Computed values

According to SevenNet-l3i5 (machine-learned potential), monoclinic In2ScGaZn2O8 [Pm] has a volume of 13 Å³/atom.

At the PET-OMat-S (machine-learned potential) level, trigonal Ga6PN5 [P31m] shows a volume of 13 Å³/atom.

At the r²SCAN level, monoclinic KAgSiO3 [C2/c] shows a volume of 14 Å³/atom.

According to PET-MAD-S 1.6 (machine-learned potential), In4B2P3As3 [Cm] has a volume of 21 Å³/atom.

At the r²SCAN level, orthorhombic CoNiGeSi [Pmm2] shows a volume of 12 Å³/atom.

According to CHGNet 0.3.0 (machine-learned potential), rhombohedral MnBiFeRuO6 [R3] (remark: not the ground state) has a volume of 12 Å³/atom.

At the GGA-PBE level, cubic barium chloride shows a volume of 34 Å³/atom. Experiment gives BaCl2 (Fm-3m) a volume of 32.95 Å³/atom (diffraction).

According to DFT-LDA, trigonal PbAl2 [P-3m1] has a volume of 21 Å³/atom.

According to SevenNet-0 (machine-learned potential), VTiO4 [Cmmm] has a volume of 11 Å³/atom.

According to r²SCAN+D3(BJ), monoclinic Sn2Pt2S7Se [Cm] has a volume of 22 Å³/atom.

According to GGA-PBE, tetragonal Al2SbP [P-4m2] has a volume of 25 Å³/atom.

According to MACE-MPA-0 (machine-learned potential), beta-tin has a volume of 28 Å³/atom. When Sn (I41/amd) is measured, the volume is 27.06 Å³/atom (298 K, diffraction).

According to SevenNet-0+D3(BJ) (machine-learned potential), orthorhombic K3RbNi2O4 [Amm2] has a volume of 20 Å³/atom.

According to SevenNet-0 (machine-learned potential), orthorhombic Ti2Mo2CN [Imm2] has a volume of 13 Å³/atom.

According to GGA-PBEsol, tetragonal La2Bi [I4/mmm] has a volume of 33 Å³/atom.

According to SevenNet-0 (machine-learned potential), rhombohedral Sc3PO7 [R3m] has a volume of 13 Å³/atom.